Calculated properties

RhBiSe (P213, no. 198), +3% biaxial strain in the (111) plane | r2SCAN | theoretical lowest direct band-gap energy E_dir 0.690 eV
ordered Ca2Sn0.5Ge0.5S3 (C2/m, no. 12) | LDA | theoretical lowest direct band-gap energy E_dir 1.509 eV
CaTiSeO6 (P312, no. 149), on the lattice of CaGeSeO6 | r2SCAN | theoretical lowest direct band-gap energy E_dir 2.875 eV
Ba3Ga3Si2SbO14 (P321, no. 150) | LAK | theoretical lowest direct band-gap energy E_dir 4.510 eV
BiAsSe3 (P21/m, no. 11) | GW (G0W0 from r²SCAN) | theoretical lowest direct band-gap energy E_dir 1.142 eV
ordered Cu3VS2Te0.5Se1.5 (Cm, no. 8), +1% biaxial strain in the (001) plane, other dimensions held | HSE06 | theoretical lowest direct band-gap energy E_dir 1.810 eV
C14H4Se12 (P-1), on the lattice of C14H4S12 | r²SCAN+D3(BJ) | theoretical lowest direct band-gap energy E_dir 0.789 eV
Cu2SiSe3 (Cc, no. 9), -2.4% biaxial strain in the (010) plane, other dimensions held | N12-SX | theoretical lowest direct band-gap energy E_dir 1.716 eV
CsK2I3 (P-3m1, no. 164) | AM05 | theoretical lowest direct band-gap energy E_dir 3.894 eV
MgAu2F8 (I422) | B3PW91 | theoretical lowest direct band-gap energy E_dir 4.075 eV | median energy of optical transitions 10.37 eV
RbYIn2I6 (R3, no. 146) | HSE06 | theoretical lowest direct band-gap energy E_dir 3.341 eV | directionally averaged hole effective mass (harmonic mean) 0.837 m_e
Al5PAs2Sb2 (I-4m2) | HSEsol | theoretical lowest direct band-gap energy E_dir 1.438 eV | directionally averaged hole effective mass (harmonic mean) 0.242 m_e
Pt2Ge2TeSe (P21), -2% uniaxial strain along [010] | evGW0@r²SCAN | theoretical lowest direct band-gap energy E_dir 1.509 eV
Zr4N2O5 (I4cm, no. 108), +2% biaxial strain in the (110) plane, other dimensions held | DD-r²SCANH | theoretical lowest direct band-gap energy E_dir 4.120 eV
ordered SnHf0.25Zr0.75S3 (Pm, no. 6) | LDA | theoretical lowest direct band-gap energy E_dir 0.958 eV
In3Y4BN8 (P3m1, no. 156) | HSE06 | theoretical lowest direct band-gap energy E_dir 1.031 eV | directionally averaged hole effective mass (harmonic mean) 0.437 m_e
Ag2CuPS4 (I-42m, no. 121) | r2SCAN | theoretical lowest direct band-gap energy E_dir 1.434 eV
SnF4 (C2/c, no. 15) | r²SCANh | theoretical lowest direct band-gap energy E_dir 5.217 eV
Mg2ZnHgSe4 (Cm), +1% uniaxial strain along [100] | DD-PBE0 | theoretical lowest direct band-gap energy E_dir 1.904 eV
C9H8ClNO3 (P-1, no. 2) | HSE06+D3 | theoretical lowest direct band-gap energy E_dir 4.413 eV
PbCd4Se5 (Imm2, no. 44), -3% uniaxial strain along [001] | PBEsol | theoretical lowest direct band-gap energy E_dir 1.430 eV
Xe (Fm-3m), at 4 GPa | HISS | theoretical lowest direct band-gap energy E_dir 8.130 eV [experiment: Xe (solid, Fm-3m) at ambient pressure: band gap = 9.28 eV (exciton absorption spectrum)]
Zn3Se2Te (P31m, no. 157) | HSE06 | theoretical lowest direct band-gap energy E_dir 1.935 eV
ordered Hf0.25Zr0.5Ti0.25O2 (C222, no. 21), +3% biaxial strain in the (010) plane | evGW@r²SCAN | theoretical lowest direct band-gap energy E_dir 5.480 eV
TiSnPtS6 (P-31c, no. 163) | sX-LDA | theoretical lowest direct band-gap energy E_dir 1.412 eV
ScAuSnS3 (Cmcm, no. 63) | vdW-DF2 | theoretical lowest direct band-gap energy E_dir 1.283 eV
C12H12N2Te2 (P-1), at 4 GPa | r²SCAN+D3(BJ) | theoretical lowest direct band-gap energy E_dir 1.314 eV
C6H6N2O5 (P21/c), at 1 GPa | rVV10 | theoretical lowest direct band-gap energy E_dir 2.357 eV
In2TiF6 (P-3m1, no. 164), +0.8% uniaxial strain along [1-100] | HSE06 | theoretical lowest direct band-gap energy E_dir 3.974 eV | total energy per atom referenced to zero strain -0.056 meV atom⁻¹ | applied uniaxial stress (σ > 0 for tension) -0.085 GPa
BaCu2SnS4 (I222, no. 23), at 4 GPa | WC | theoretical lowest direct band-gap energy E_dir 0.696 eV [experiment: BaCu2SnS4 (P31) at ambient pressure: band gap = 2.05 eV]
α′-Ga2S3 (Cc, no. 9), +3.6% biaxial strain in the (001) plane | HSE06 | theoretical lowest direct band-gap energy E_dir 2.938 eV | ⟨σ_∥⟩ (tension positive) 1.770 GPa [experiment: unstrained Ga2S3 (Cc): band gap = 3.2 eV]
FeBr3 (R-3, no. 148), at 2 GPa | HISS | theoretical lowest direct band-gap energy E_dir 2.996 eV | largest atomic spin magnetic moment 4.134 μB [experiment: FeBr3 (R-3) at ambient pressure: ordered moment = 4.9 μB (single crystal, for Fe, 4.8 K, single-crystal neutron diffraction)]